Calculated properties

| Compound | Symmetry | System | Functional | Remark | Result | experiment |
|---|---|---|---|---|---|---|
| Fe$_2$Mn | #69 | - | MEAM (force field) | - | G$_H$ 74.23 GPa; modulus of elasticity (Hill average) 193.1 GPa; isotropic Poisson ratio (VRH) 0.301; longitudinal sound velocity v$_l$ (polycrystalline) 5.797 km s⁻¹; polycrystalline transverse sound velocity 3.094 km s⁻¹; Debye temperature Θ$_D$ from the average sound velocity 450.8 K | - |
| Ge$_3$C(11-20) | #160 | 3.7 Å thin film | PBE | - | surface formation energy 0.4 J/m^2 | - |
| HfSSe | #156 | neutral Se self-interstitial, biaxially strained by +1.5% in the (0001) plane, supercell of 27 atoms, pure-element chemical potentials | SevenNet-0+D3(BJ) (machine-learned potential) | - | E$_{form}$ 1.9 eV | - |
| WTaS$_4$ | #187 | substitutional P impurity at the S site (next to 3 Ta), 1 in every 16 substituted | PBEsol | doubtful: it includes the strain energy of another functional's geometry | substitution energy 2.2 eV | - |
| Cd$_8$Se$_4$Te$_3$S | #160 | - | PET-OMAD-S (machine-learned potential) | - | elastic stiffness coefficient c$_{44}$ 11.54 GPa; maximum zone-centre phonon frequency ω$_{max}$ of the modelled cell 244.8 cm^-1; energy of mixing ΔE$_{mix}$ (reference states: Cd$_2$SeTe and Cd$_2$SeS, both in space group R3m) 6.665 meV/atom | - |
| NiMgO$_2$ | #123 | - | PBEsol | - | volume 9 Å^3/atom | - |
| WCrSi4 | C2/m | (110) surface, 11.6 Å film | PBEsol | doubtful | density of states within about 0.2 eV of the Fermi energy 0.519 states/eV per atom | - |
| Mg$_6$P$_3$BrCl$_2$ | #155 | - | PBEsol | - | harmonic mean of the directional hole effective masses 0.611 m0; G$_H$ 16.94 GPa; modulus of elasticity (Hill average) 45.58 GPa; maximum zone-centre phonon frequency ω$_{max}$ of the modelled cell 316.5 cm^-1; energy of mixing ΔE$_{mix}$ (reference states: Mg$_2$PCl and Mg$_2$PBr, both in space group P-6m2) 0.006 meV/atom; isotropic Poisson ratio (VRH) 0.346 | - |
| CdGeP$_2$ chalcopyrite | - | - | PBE | - | electron effective mass m* 0.06 m0 | - |
| ordered GaAs$_{0.8}$Sb$_{0.2}$(11-20) | #160 | 6.1 Å thin film | PBEsol | - | nearest-neighbor distance averaged over all atoms 2.466 Å; z$_{max}$ − z$_{min}$ of the slab's atomic positions 4.938 Å; shortest interatomic distance 2.429 Å | - |
| GeSi5N8 | Pm | neutral Si vacancy (site 3 of 5), 28-atom cell, from the pure elements | MACE-MPA-0 (machine-learned potential) | - | E$_{form}$ 10.2 eV | - |
| ordered W$_{0.5}$Mo$_{0.5}$(0 0 1) | #47 | 4.4 Å thin film | PBEsol | - | calculated band gap 0.0 eV | - |
| CsCl-type OsTi(1 1 0) | - | 6.5 Å thin film | PBEsol | - | surface formation energy 3.2 J/m^2 | - |
| Ni$_2$La$_3$B$_2$N$_3$(1 0 0) | #139 | 3.7 Å thin film | PBEsol | doubtful | density of states within about 0.2 eV of the Fermi energy 0.388 states/eV per atom | - |
| GeSi$_2$N$_4$ | #6 | neutral vacancy on the N sublattice (site 2 of 8), vs. pure elements, 28 atoms/cell | PBEsol | - | E$_{form}$ 3.7 eV | - |
| 1T-Sc$_2$CCl$_2$ | - | sheet, 2 layers thick | rVV10 | - | cleavage energy E$_{cl}$ 0.3 J/m^2 | - |
| PtPdAu2 | P2/m | neutral Au vacancy (next to 6 Au, 2 Pd and 4 Pt), 32-atom cell, from the pure elements | PBE | - | E$_{form}$ 0.9 eV | - |
| NbTiO$_4$(1 0 0) | #119 | 3.9 Å thin film | RPBE | - | density of states within about 0.2 eV of the Fermi energy 0.360 states/eV per atom | - |
| ordered Sb$_2$Se$_{1.5}$S$_{1.5}$ | #10 | - | PET-OMat-S+D3(BJ) (machine-learned potential) | - | B$_0$ 36 GPa | - |
| SrCsBr$_3$ | #62 | - | PBEsol | - | calculated band gap 4.6 eV | - |
| SnNiTi$_2$(1 0 0) | #40 | 6.8 Å thin film | MACE-MPA-0 (machine-learned potential) | - | surface formation energy 1.3 J/m^2 | - |
| Sn$_2$GeSi$_3$C$_6$ | #189 | - | HSE06 | - | calculated band gap 1.6 eV | - |
| HfS3 | P21/m | - | r2SCAN | - | calculated direct band gap 1.510 eV | HfS3 (monoclinic ZrSe3-type, P21/m): smallest direct gap = 2.3 eV (nanostructure, UV-vis-NIR absorption) |
| Ga4PN3 | P-43m | S substituting for P, 1 in 4 | PBEsol | - | a 4.740 Å; average of the 4 shortest interatomic distances from the doping site 2.285 Å; per-atom volume change ΔV/V$_0$ -0.136 % | - |
| ordered NiGe$_{0.5}$Si$_{0.5}$(1 0 0) | #31 | 10.2 Å thin film | PBE | - | density of states within about 0.2 eV of the Fermi energy 0.400 states/eV per atom | - |
| Mn$_3$Zn$_2$O$_8$ | #186 | - | PBE+U | - | largest local magnetic moment (spin contribution) 3.130 μ_B | - |
| YInTeSe | R3m | - | PBEsol | - | formation enthalpy -1.1 eV per atom | - |
| ZrSSe | C2/m | - | LDA | - | electron effective mass m* 0.57 m0 | - |
| ZrTa2C3 | P-3m1 | - | PBEsol | - | volume 11 Å^3/atom | - |
| NiGe | - | (001) film, about 9 Å thick, with Al for the outermost Ge | r2SCAN | doubtful | density of states within about 0.2 eV of the Fermi energy 0.384 states/eV per atom | - |
| niccolite (NiAs) | - | - | r2SCAN+rVV10 | - | calculated band gap 0.0 eV | band gap = 0 eV (niccolite, metallic, no gap) |
| PdHf$_2$(1 0 0) | #139 | 8.2 Å thin film | BLYP | - | density of states within about 0.2 eV of the Fermi energy 0.796 states/eV per atom | - |